DFT (r2SCAN) predicts that the Sr-Au-Zn compound SrAu3Zn (I4mm) has an average Bader charge of Sr of 1.50 e, an average Bader charge of Au of -0.64 e and an average Bader charge of Zn of 0.41 e.

r²SCAN+U gives NiMnTeO6 (P42nm) a total magnetic moment per atom of 0.56 Bohr magnetons per atom.

r²SCAN+rVV10 predicts that ordered KHg0.5Zn0.5Br3 (R3) has an avg. Bader vol. (K) of 23.0 Å3, an avg. Bader vol. (Hg) of 26.6 Å3, an avg. Bader vol. (Zn) of 14.9 Å3 and an avg. Bader vol. (Br) of 39.5 Å3.

DFT (r2SCAN) predicts that ScHfZr4Ge4 (P4/m) has an average Bader charge of Sc of 1.33 e, an average Bader charge of Hf of 0.86 e, an average Bader charge of Zr of 1.17 e and an average Bader charge of Ge of -1.71 e.

r²SCAN+rVV10 predicts that potassium protactinium plutonium sulfide (K4PaPu3S8) (R-3m) has a minimum Pa–S interatomic distance of 2.77 Å, a minimum Pu–S interatomic distance of 2.83 Å and a minimum K–S interatomic distance of 3.18 Å.

DFT (r2SCAN) gives barium nickel silicide (BaNi2Si2) (I4/mmm) an avg. Bader vol. (Ba) of 26.2 Å3, an avg. Bader vol. (Ni) of 15.6 Å3 and an avg. Bader vol. (Si) of 20.0 Å3.

DFT (r2SCAN) gives pentlandite-type Co8FeS8 an interband ε2 at 0.5 eV of 38, an interband ε2 at 0.75 eV of 41, an interband ε2 at 1 eV of 28, an interband ε2 at 1.25 eV of 19, an interband ε2 at 1.5 eV of 17 and an interband ε2 at 2 eV of 37.

DFT (r2SCAN) gives the Sc-Hf compound ScHf (P-6m2) a Hf quadrupolar coupling constant CQ (absolute value) of 1659 MHz and a highest-frequency Hf NQR line of 356 MHz.

r²SCAN+rVV10 shifted to the HSE06 gap predicts that sodium bismuth chloride (Na3Bi2Cl9) (P321) has a direct absorption onset at α = 1 μm⁻¹ of 4.33 eV, a calculated absorption edge offset above Eg of 0.15 eV, a direct absorption onset at α = 10 μm⁻¹ of 4.37 eV, a coefficient of direct absorption for 589 nm light of 0.00 per μm and a maximum theoretical PV efficiency for a 0.5-micrometer-thick absorber (direct absorption only) of 0.0 %.

DFT (r2SCAN) gives scandium titanium oxide (Sc2TiO5) (Cmc21) a modulus of rigidity of 71.3 GPa, a Young's modulus of 188 GPa, a Poisson's ratio (μ) of 0.32, a calculated density of 3.62 g/cm³, a modulus of hydrostatic compression of 172 GPa and a universal elastic anisotropy index of 0.71.

r²SCAN+U predicts that radium chromium neptunium oxide (Ra2CrNpO6) (Fm-3m) has a saturation magnetisation μ_0M_s of 0.079 T.

r²SCAN+U shifted to the HSE06 gap gives KNi(SeO4)2 (P-1) a refractive index (589 nm, 36° from c) of 1.89, an index of refraction at 26° to the b-axis for a wavelength of 589 nm of 2.16 and a refractive index n at 52° from [100] (λ = 589 nm) of 2.39.

DFT (r2SCAN) predicts that Eu6ReO12 (R-3) has a calculated band gap including spin-orbit coupling of 0.00 eV.

DFT (r2SCAN) predicts that the Li-Y-Os compound LiY2Os (Fm-3m) has a formation energy per atom of -0.20 eV atom⁻¹.

r²SCAN+SOC gives magnesium zinc selenide (MgZn2Se3) (Cc) a valence-band spin-orbit splitting ΔSO of 0.37 eV, a valence-band spin splitting of 0.00 meV and a conduction-band spin splitting Δc of 0.00 meV.

r²SCAN+U+rVV10 predicts that K2WBr6 (I4/m) has a distance to the convex hull of 0.0 meV per atom and a calculated density of 4.46 g/cm³.

DFT (r2SCAN) predicts that vanadium nickel arsenide (V2Ni9As) (P4/mmm) has a R(450 nm) of 64 %, a R(550 nm) of 65 %, a R(633 nm) of 67 % and a R(650 nm) of 67 %.

DFT (r2SCAN) gives Ni3RuPt12 (P4/mmm) a total magnetic moment per atom of 0.52 Bohr magnetons per atom.

hybrid DFT (HSE06) predicts that trigonal elemental selenium (P3121) has a calculated band gap of 1.57 eV. In experiments on it, the band gap is 1.8 eV (hexagonal selenium, quoted experimental value).

DFT (r2SCAN) gives ordered PbZr0.8Ti0.2O3 (Cm) a Pb 6s orbital occupancy per atom of 1.8, a band center ε_6s − E_VBM of occupied Pb states of -5.47 eV, a Pb 6p orbital occupancy per atom of 0.9, a band center ε_6p − E_VBM of occupied Pb states of -2.84 eV, a Zr 4d orbital occupancy per atom of 1.8 and a band center ε_4d − E_VBM of occupied Zr states of -3.23 eV.

r²SCAN+rVV10 gives sodium cerium yttrium selenide (Na3Ce2YSe6) (C2/m) a total magnetic moment per atom of 0.00 Bohr magnetons per atom.

hybrid DFT (HSE06) predicts that rubidium lanthanum indium sulfide (Rb3La2InS6) (C2/m) has a calculated band gap of 2.95 eV.

r²SCAN shifted to the HSE06 gap predicts that Rb2PdTe3O12 (R-3m) has an ordinary-ray index of refraction at a wavelength of 589 nm of 2.10 and an index of refraction along c at a wavelength of 589 nm of 2.15.

r²SCAN+rVV10 predicts that francium silver copper selenide (FrAgCu2Se2) (C2/m) has a me* (DOS) of 1.3 m₀, an electron effective density of states (Nc) at room temperature of 3.5e+19 cm⁻³, an energy difference between the first and second conduction bands of 0.09 eV, a mh* of 0.72 m₀, a density of states effective mass of holes of 0.92 m₀ and a NV (300 K) of 2.2e+19 cm⁻³.